{"compound": "TaAu3", "space_group": "Pmmn", "method": "DFT-LDA", "density of electronic states g(E) within roughly 0.2 eV on either side of the Fermi level [states/eV per atom]": 0.342}
{"compound": "MgAg2SiTe4", "space_group": "I-42m", "system": "-1% biaxial strain in the (100) plane", "method": "MACE-MPA-0 (machine-learned potential)", "remark": "without LO-TO splitting", "highest Γ-point phonon frequency [cm^-1]": 317}
{"compound": "YLa", "space_group": "P-3m1", "method": "HSE06 hybrid DFT", "remark": "doubtful", "density of electronic states g(E) within roughly 0.2 eV on either side of the Fermi level [states/eV per atom]": 1.373, "Fermi-surface average of vF [10⁵ m/s]": 2.570}
{"compound": "BeAg2SnTeSe3", "space_group": "P1", "method": "HSE06 hybrid DFT", "max. Γ phonon freq. (computed cell) [cm^-1]": 465.3, "BeAg2SnSe4–BeAg2SnTe4 mixing energy (I-4 endmembers as reference) [meV/atom]": 8.005}
{"compound": "Sr3SeTe2", "space_group": "P-3m1", "method": "WC", "average volume per atom [Å³/atom]": 34.1}
{"compound": "TaAu5", "space_group": "P4/mmm", "method": "DFT (PBEsol)", "average volume per atom [Å³/atom]": 17.0}
{"compound": "rock-salt YN", "space_group": "Fm-3m", "experiment": "volume = 14.65 Å³/atom (diffraction)", "method": "DFT (PBEsol)", "average volume per atom [Å³/atom]": 14.3}
{"compound": "CuAuIn2Te4", "space_group": "I-4", "method": "HSE06 hybrid DFT", "electron band mass [m_0]": 0.05}